1. monoclinic GaAlO₃, -3% biaxial strain in the (001) plane: GGA-PBEsol a 11.74 Å, b-axis lattice constant 2.910 Å, c-axis length 5.842 Å, ρ_calc 4.954 g/cm3, average distance from each atom to its closest neighbor 1.797 Å, minimum first-shell distance around Al 1.752 Å
2. trimanganese tellurate (Mn₃TeO₆) in R3̄: GGA-PBE (remark: not the ground state) highest spin magnetic moment among all atomic sites 4.461 μB
3. IrWO₅ in Amm2: GGA-PBEsol DOS within ~0.2 eV of EF 0.247 states/eV per atom
4. KNaPdH₄ in I4̄m2: PET-OMAD-S (machine-learned potential) C44 5.95 GPa
5. rutile manganese difluoride: r²SCAN mean atomic volume 13 Å^3/atom [observed: volume 13.11 Å³/atom (diffraction)]
6. tungsten triselenide (WSe₃) in P6/mmm: vdW-DF-cx DOS within ~0.4 eV of EF 0.742 states/eV per atom
7. AlGa₃B₄N₄P₄ in P6̄m2, on the lattice of AlGa3B4N4As4: PBE+D3(BJ) calculated VBM–CBM gap 0.3 eV
8. Cu₂InGaO₄ in P3̄m1, +2.4% biaxial strain in the (10-10) plane: PET-OMat-S (machine-learned potential) elastic strain energy 11.73 meV per atom, mean in-plane stress σ∥ (positive = tensile) 5.984 GPa